Simulation summary

* MgTi4N5 (space group Immm, No. 71): DFT (r2SCAN) atomic volume 9.5 Å³/atom
* HfZr5C5 (space group Cm, No. 8): DFT (r2SCAN) atomic volume 14.2 Å³/atom
* SnSbTe3 (space group P2_1/m, No. 11): DFT (r2SCAN) atomic volume 33.6 Å³/atom
* Hf3RhC2 (space group P6_3/mmc, No. 194): DFT (r2SCAN) atomic volume 14.3 Å³/atom
* Ti6AlSi (space group P-6m2, No. 187): DFT (r2SCAN) atomic volume 16.0 Å³/atom
* LaSnBi (space group P4/nmm, No. 129): DFT (r2SCAN) atomic volume 31.9 Å³/atom
* Mg3Se2S (space group P-3m1, No. 164): DFT (r2SCAN) atomic volume 19.5 Å³/atom
* spinel ZnSc2Se4: DFT (r2SCAN) atomic volume 23.8 Å³/atom
* Hf5Ge3 (space group P6_3/mcm, No. 193): DFT (r2SCAN) atomic volume 18.9 Å³/atom
* Ba6BiP3 (space group P21/m): r2SCAN+rVV10 atomic volume 40.1 Å³/atom
* NbGe2 (space group P6222): DFT (r2SCAN) atomic volume 16.2 Å³/atom
* Si2C2H3Cl5 (space group P-1, No. 2): DFT (r2SCAN) atomic volume 20.2 Å³/atom [measured: volume = 18.94 Å³/atom (293 K, diffraction)]
* ordered Mg0.5Cd0.5O (space group R-3m, No. 166): DFT (r2SCAN) atomic volume 11.2 Å³/atom
* MoNiP2 (space group P6_3/mmc, No. 194): DFT (r2SCAN) atomic volume 13.4 Å³/atom
* PrCuAl3 (space group I4mm, No. 107): DFT (r2SCAN) atomic volume 19.1 Å³/atom
* Cu2InGaTe4 (space group I-4, No. 82): DFT (r2SCAN) atomic volume 28.8 Å³/atom
* La2Au2Ge3 (space group Cmcm, No. 63): DFT (r2SCAN) atomic volume 22.4 Å³/atom
* BeSiSb2 (space group I-42d): r2SCAN+rVV10 atomic volume 24.3 Å³/atom
* Lu(SeO3)F (space group P2_1/m, No. 11): r2SCAN+rVV10 atomic volume 15.7 Å³/atom
* SnGe (space group F-43m): DFT (r2SCAN) atomic volume 28.8 Å³/atom
* Nb3Te4 (space group P6_3/m, No. 176): DFT (r2SCAN) atomic volume 26.5 Å³/atom [measured: volume = 25.69 Å³/atom (diffraction)]
* Ba2Nb5O9 (space group P4/mmm): DFT (r2SCAN) atomic volume 13.4 Å³/atom [measured: volume = 13.29 Å³/atom (diffraction)]
* La2Si2O7 (space group P21/c): DFT (r2SCAN) atomic volume 14.5 Å³/atom [measured: La2Si2O7 (P-1): volume = 13.17 Å³/atom (diffraction)]
* monoclinic Nb6C5 (space group C2/m, No. 12): DFT (r2SCAN) atomic volume 12.2 Å³/atom [measured: volume = 12.00 Å³/atom (diffraction)]
* Y3Rh2Cu (space group P-3m1): DFT (r2SCAN) atomic volume 20.2 Å³/atom
* HgNi2S3 (space group P-3m1, No. 164): DFT (r2SCAN) atomic volume 16.9 Å³/atom
* CuBC4N4 (space group P-43m, No. 215): DFT (r2SCAN) atomic volume 15.6 Å³/atom
* SrLaN4 (space group P4/mmm, No. 123): DFT (r2SCAN) atomic volume 14.8 Å³/atom
* CaWN3 (space group C2/m, No. 12): DFT (r2SCAN) atomic volume 14.5 Å³/atom
* Ca3AsBr3 (space group Pm-3m): DFT (r2SCAN) atomic volume 29.7 Å³/atom
* Ca4N2S (space group Pnma, No. 62): r2SCAN+rVV10 atomic volume 18.3 Å³/atom
* TiMoAl6 (space group P4/mmm): DFT (r2SCAN) atomic volume 15.1 Å³/atom